First-principles data

MnFe7B4 (Cmm2), +1.2% biaxial strain in the (001) plane / PBEsol / magnetization M: 1.04 μB/atom
MnCoSn2 (Fm-3m) / LDA (remark: not the ground state) / magnetization M: 0.59 μB/atom
Ba3TaTi2O9 (P4/mmm) / PBE (remark: doubtful) / magnetization M: 0.04 μB/atom
gadolinium rhodium antimonide GdRhSb₂ (P4/nmm, tetragonal) / PBE+U / magnetization M: 0.00 μB/atom
lithium thallium chromium fluoride LiTl₂CrF₆ (Fm3̄m, cubic) / PBE+U / magnetization M: 0.30 μB/atom
ThNi5 (P6/mmm) / LDA / magnetization M: 0.11 μB/atom
L10 NiFe (P4/mmm, tetragonal) / PBE / magnetization M: 1.63 μB/atom; vs observed: NiFe (alloy, Fm-3m): saturation moment per atom = 1.64 μB (magnetic induction)
alpha-Sr2VO4 (I4/mmm) / WC / magnetization M: 0.12 μB/atom
Ba1 Cu1 Fe1 O5 Y1 (P4mm, tetragonal) / PBEsol / magnetization M: 0.50 μB/atom
europium manganese cobalt arsenide EuMnCoAs₂ (I4̄m2, tetragonal) / PBEsol / magnetization M: 1.37 μB/atom
rhenium chromium oxide ReCrO₄ (Immm, orthorhombic), +2.25% uniaxial strain along [001] / PBE / magnetization M: 0.01 μB/atom
ruthenium manganese oxide Ru₃MnO₈ (C2/m, monoclinic), -1.5% biaxial strain in the (001) plane / PBE / magnetization M: 0.13 μB/atom